Simulation summary

formula, symmetry, system, functional, remark, result, measured
Ta (tantalum metal), Im-3m, -, PBEsol, -, electron-phonon interaction constant lambda 0.943; electron mean free path (EMFP) at room temperature 3.702 nm, "electron–phonon coupling constant = 0.7 (empirical, from tunnelling and Tc data)"
cubic lanthanum dihydride, -, -, r²SCAN, -, electron-phonon interaction constant lambda 0.260; electron mean free path (EMFP) at room temperature 8.100 nm, -
fcc calcium metal, -, at 2 GPa, r²SCAN, doubtful, electron-phonon interaction constant lambda 0.145, -
rocksalt yttrium monosulphide, -, -, PBEsol, doubtful, electron-phonon interaction constant lambda 0.604, -
CsCl-type TaW, -, -, r²SCAN, -, electron-phonon interaction constant lambda 0.467; electron mean free path (EMFP) at room temperature 10.71 nm, -
LuPd3, Pm-3m, -, PBEsol, -, electron-phonon interaction constant lambda 0.213; electron mean free path (EMFP) at room temperature 17.47 nm, -
rocksalt scandium monoarsenide, -, at 4 GPa, r²SCAN, -, electron-phonon interaction constant lambda 0.099; electron mean free path (EMFP) at room temperature 33.71 nm, -
Ti, P6/mmm, +0.5% uniaxial strain along [1-100], PBEsol, -, electron-phonon interaction constant lambda 0.474; electron mean free path (EMFP) at room temperature 3.207 nm, "unstrained Ti (P63/mmc): electron–phonon coupling constant = 0.38 (empirical, from tunnelling, Tc and specific heat)"
epsilon-zirconium(II) hydride, I4/mmm, -2.4% uniaxial strain along [100], r²SCAN, -, electron-phonon interaction constant lambda 0.259; electron mean free path (EMFP) at room temperature 10.92 nm, -
MgCu2-type ZrZn2, -, -, PBEsol, "doubtful: the k-mesh, or the interpolation on it, may be too coarse", electron-phonon interaction constant lambda 0.731, -
rocksalt niobium(IV) carbide, Fm-3m, -, PBEsol, -, electron-phonon interaction constant lambda 0.803; electron mean free path (EMFP) at room temperature 4.094 nm, "electron–phonon coupling constant = 0.848 (rocksalt, single crystal, by McMillan's formula, resistivity and susceptibility with McMillan equation)"
Hf3ZrN4, Pm-3m, on the lattice of Hf3TiN4, PBEsol, -, electron-phonon interaction constant lambda 0.622; electron mean free path (EMFP) at room temperature 7.324 nm, -
LaB6 (lanthanum hexaboride), Pm-3m, at 5 GPa, r²SCAN, -, electron-phonon interaction constant lambda 0.211; electron mean free path (EMFP) at room temperature 27.00 nm, "LaB6 (Pm-3m) at ambient pressure: electron–phonon coupling constant = 0.33 (by McMillan's formula, from superconducting transition temperature)"
L12 Zr3Al, -, at 6 GPa, r²SCAN, -, electron-phonon interaction constant lambda 0.430; electron mean free path (EMFP) at room temperature 4.820 nm, -
WC-type NbN, P-6m2, -1% biaxial strain in the (11-20) plane, PBEsol, doubtful, electron-phonon interaction constant lambda 0.106; electron mean free path (EMFP) at room temperature 21.01 nm, unstrained NbN (Fm-3m): electron–phonon coupling constant = 0.906 (by McMillan's formula)
rocksalt scandium monoselenide, -, -, PBEsol, doubtful, electron-phonon interaction constant lambda 1.100; electron mean free path (EMFP) at room temperature 2.043 nm, -